Calculated properties

At the DFT (r2SCAN) level, hexagonal AgGe (P6/mmm, no. 191) shows a reflectance at 589 nm of 79.12 %, a refractive index at 589 nm of 1.407, an extinction coefficient at 589 nm of 4.601, a refractive index at 193 nm of 0.938 and an extinction coefficient at 193 nm of 1.833.

At the AM05 level, monoclinic LaAlHfO5 (C2/c, no. 15) (remark: doubtful: it includes the strain energy of another functional's geometry) shows a formation energy of -3.21 eV per atom.

According to r2SCAN+rVV10, orthorhombic Ni3B2 (Immm, no. 71) (remark: doubtful: it includes the strain energy of another functional's geometry) has a formation energy of -0.24 eV per atom.

According to DFT (r2SCAN), orthorhombic RePd4Ag (Pmmm, no. 47) has a density of 13.18 g/cm³, a mean distance to the nearest neighbour of 2.663 Å, a lattice constant a of 2.746 Å, a lattice constant b of 3.979 Å, a lattice constant c of 8.298 Å and a mean distance from the Re site to its 12 nearest neighbours of 2.734 Å.

At the DFT (PBEsol) level, paratellurite (TeO2) (+3% biaxial strain in the (001) plane) shows a volume of 15.2 Å³ per atom. As measured, unstrained TeO2 (P41212) has a volume of 14.66 Å³/atom (diffraction).

According to HSEsol, In2CuTiS4 (Amm2) (on the lattice of In2CuMnS4) has a calculated band gap of 0.00 eV.

According to r2SCAN+D3(BJ), orthorhombic CO2 (Pbcn, no. 60) (at 1 GPa) has a volume of 12.8 Å³ per atom. Experiment gives CO2 (Pa-3) at ambient pressure a volume of 14.82 Å³/atom (150 K, diffraction).

At the DFT-LDA level, rhombohedral SiCl3 (R-3, no. 148) (at 1.5 GPa) shows a volume of 23.4 Å³ per atom.

At the SevenNet-0 (machine-learned potential) level, tetragonal Co2Pt3Ni2 (I4mm, no. 107) shows a volume of 13.0 Å³ per atom.

According to AM05, tetragonal LaFe4Al8 (I4/mmm, no. 139) (-2.25% biaxial strain in the (001) plane, other dimensions held) has a density of states within about 0.4 eV of the Fermi level of 0.630 states/eV per atom, a spin polarisation near the Fermi level of -28.81 % and a largest spin moment on one atom of 1.414 μB.

According to PET-OMat-S+D3(BJ) (machine-learned potential), monoclinic Mo3S2Se4 (Cm, no. 8) (+1.5% biaxial strain in the (001) plane) has an energy relative to the unstrained cell of 3.158 meV/atom and a mean in-plane stress, positive in tension of 1.711 GPa.

At the DFT (r2SCAN) level, Rh8Li3ZnGe4 (I4/mmm) (remark: without LO-TO splitting) shows a highest zone-center phonon of 436 cm⁻¹.